Computed values

compound	symmetry	case	functional	calculated band gap [eV]	measured
FeKTe₂	C2/c	+3% equibiaxial strain in (010), other strain components zero	DFT-HSE06	1.42	-
moschelite (HgI)	I4/mmm	-	DFT-HSE06	2.25	band gap = 2.37 eV (at 300 K, by optical absorption, on a single crystal)